When Ag2 Cd1 Si1 Te4 in I-42m, tetragonal is calculated with r²SCAN+SOC, the mean electron mass is 0.08 electron masses.
We ran r2SCAN on zinc-blende SiGe in F-43m, cubic (+0.75% uniaxial strain along [110]) and found that its volume is 21.4 Å³ per atom.
We ran LDA on Ir1 P1 Te1 in P2_13, cubic and found that its hole mass (harmonic mean over directions) is 0.341 m_e.
When Br2 Cs2 K2 O1 in I4/mmm, tetragonal (on the lattice of Cs2K2OI2) is calculated with SCAN, the calculated smallest direct gap is 1.595 eV.
When S1 Se5 Sn2 Ti1 in P3m1, trigonal is calculated with rVV10, the bulk modulus is 36 GPa.
When nickel disulphide in P-3m1, trigonal is calculated with rSCAN, the density of states within about 0.2 eV of the Fermi level is 0.390 states/eV per atom and the mean Fermi velocity is 3.894 10⁵ m/s.
When In1 La2 Te1 in Cmcm, orthorhombic is calculated with PBEsol, the energy of formation is -1.05 eV per atom.
We ran MACE-MPA-0 (machine-learned potential) on Ge1 Pb2 Sn1 in Pmm2, orthorhombic (at 1.5 GPa) and found that its volume is 34.3 Å³ per atom.
When B2 W3 in P4/mbm, tetragonal is calculated with r2SCAN, the resistivity from phonons at 300 K (in the basal plane) is 19.47 μΩ cm, the resistivity from phonons at 300 K (along c) is 27.14 μΩ cm, the electron-phonon coupling constant λ is 0.723 and the electrons' mean free path at 300 K is 4.828 nm.
When Sc3In3Al2N8 in P2/m (-1% uniaxial strain along [010]) is calculated with r2SCAN, the longest distance from Al to its first shell of neighbours is 2.210 Å and the mean transverse strain is 0.244 %.
We ran r2SCAN on Al1 Sr1 in I4/mmm, tetragonal and found that its resistivity from phonons at 300 K (in the basal plane) is 157.4 μΩ cm, its resistivity from phonons at 300 K (along c) is 62.82 μΩ cm, its electron-phonon coupling constant λ is 1.014 and its electrons' mean free path at 300 K is 2.601 nm.
When As1 Cs1 Ge1 in P3m1, trigonal is calculated with PBEsol+D3, the bulk modulus is 35 GPa.
We ran HISS on Pt2 Se8 Sn1 Ti1 in P2/m, monoclinic and found that its calculated smallest direct gap is 1.067 eV.
When Cu2 Hf1 Si2 in I4/mmm, tetragonal is calculated with PBEsol, the energy of formation is -0.44 eV per atom.
When Ag1 Lu2 Pt1 in P4/mmm, tetragonal is calculated with r2SCAN, the density is 12.99 g/cm³, the mean distance to the nearest neighbour is 2.978 Å, the lattice constant a is 3.461 Å, the lattice constant c is 6.971 Å and the mean distance from the Lu site to its 14 nearest neighbours is 3.204 Å.
We ran PBEsol on Cu2 Ge1 Hg1 S1 Se3 in Cm, monoclinic and found that its volume is 21.9 Å³ per atom.
When Lu4 S3 Te3 in Pm, monoclinic is calculated with vdW-DF2 (remark: doubtful), the mean electron mass is 0.54 electron masses.
When Al1 As2 Ga2 P1 in P3m1, trigonal is calculated with ωB97X, the calculated band gap is 6.31 eV.
We ran r2SCAN on Br2 I2 In2 K1 Na1 in P2/m, monoclinic and found that its energy of formation is -1.25 eV per atom.
When Bi1 Ca2 I1 in R-3m, rhombohedral is calculated with optB88-vdW (remark: without LO-TO splitting), the top optical phonon is 200 cm⁻¹.
When Li2 Mg1 Zn1 in Fm-3m, cubic is calculated with HSE06, the elastic constant C44 is 33.88 GPa and the Poisson's ratio (Hill average) is 0.259.
When As2 Mo5 P3 in P-6m2, hexagonal is calculated with HSE06, the density of states within about 0.2 eV of the Fermi level is 0.328 states/eV per atom.
We ran HSE06 on La1 P1 S1 Sr1 in R3m, rhombohedral and found that its volume is 27.9 Å³ per atom.
When Al3 Ni1 Ti2 in R-3m, rhombohedral is calculated with PBEsol, the bulk modulus is 137 GPa.
When Al1 As3 B3 P1 in Pm, monoclinic is calculated with r2SCAN, the lowest optical phonon at the zone centre (negative if imaginary) is 71.75 cm⁻¹.
When GeMoCSn in P-4m2 is calculated with PBEsol, the calculated band gap is 0.00 eV.
We ran GFN1-xTB (tight binding) on silver mercuric iodide in P-42m, tetragonal and found that its volume is 38.4 Å³ per atom. In experiments on it, the volume is 36.41 Å³/atom (diffraction).
We ran r2SCAN on Ag3 Pt4 in I4/mmm, tetragonal and found that its lowest optical phonon at the zone centre (negative if imaginary) is 35.75 cm⁻¹.
When In1 N2 Sc1 in C2/m, monoclinic (+1.2% uniaxial strain along [001]) is calculated with HSE06, the calculated smallest direct gap is 2.610 eV.
When Ba2YZrO6 in C2/m (+2.4% biaxial strain in the (001) plane, other dimensions held) is calculated with MACE-MPA-0 (machine-learned potential), the lowest optical phonon at the zone centre (negative if imaginary) is 39.27 cm⁻¹.
When Co2 Ir1 Ti1 in P4/mmm, tetragonal is calculated with PBEsol, the resistivity times mean free path, ρλ (mean over directions) is 6.765 10⁻¹⁶ Ω m², the resistivity times mean free path, ρλ (in the basal plane) is 7.871 10⁻¹⁶ Ω m², the resistivity times mean free path, ρλ (along c) is 5.280 10⁻¹⁶ Ω m², the Poisson's ratio (Hill average) is 0.274, the longitudinal speed of sound in a polycrystal is 6.105 km/s and the transverse speed of sound in a polycrystal is 3.409 km/s.
When Fe4Al3 in I4/mmm (+1.5% uniaxial strain along [001]) is calculated with HSE06, the volume is 13.4 Å³ per atom.